First-principles data

PBEsol+U gives stannite copper cadmium germanium selenide (-2.4% equibiaxial strain in (001)) a volume of 22 Å³/atom.
MACE-MPA-0+D3(BJ) (machine-learned potential) gives wurtzite mercuric selenide a volume of 30 Å³/atom. In experiments on HgSe (F-43m), the volume is 27.98 Å³/atom (diffraction).
DFT-PBEsol gives Sr2HfTiO6 (Pmm2) a volume of 13 Å³/atom.
PET-MAD-S 1.6 (machine-learned potential) gives Ni4Bi3Sb (P-6m2) a volume of 19 Å³/atom.
PET-OMat-S (machine-learned potential) gives Nb5C6 (P63/mcm, no. 193) a volume of 12 Å³/atom.
CHGNet 0.3.0 (machine-learned potential) gives MgF2 (P6222) a volume of 22 Å³/atom. In experiments on MgF2 (P42/mnm), the volume is 10.88 Å³/atom (diffraction).
DFT-PBE predicts that Cd4SSeTe2 (P3m1) has a volume of 32 Å³/atom.
DFT-PBE predicts that MgPbSSe (P3m1, no. 156) has a volume of 24 Å³/atom.